{"compound": "In4GaSb5", "space_group": "Imm2, orthorhombic", "method": "PBEsol", "volume per atom [Å³/atom]": 33.4}
{"compound": "FeB-type TiSi", "space_group": "Pnma", "method": "LDA", "unit-cell parameter a [Å]": 6.408, "b [Å]": 3.594, "lattice constant c [Å]": 4.928, "D_calc [g/cc]": 4.445, "average nearest-neighbor distance ⟨dNN⟩ [Å]": 2.450, "minimum atomic pair distance r_min [Å]": 2.377, "observed": "a = 6.55, b = 3.64, c = 4.99 Å (published cell of synthetic TiSi, on the paper's own axes), density = 4.21 g/cm³ (X-ray)"}
{"compound": "YAl3N4", "space_group": "P3m1, trigonal", "system": "(11-20)-oriented surface, 6.5 Å film", "method": "PBEsol", "calculated energy gap [eV]": 2.32}
{"compound": "Ta2O5", "space_group": "Cmmm, orthorhombic", "system": "(100)-oriented surface, 9.7 Å film", "method": "PBE", "ionization potential [eV]": 6.13}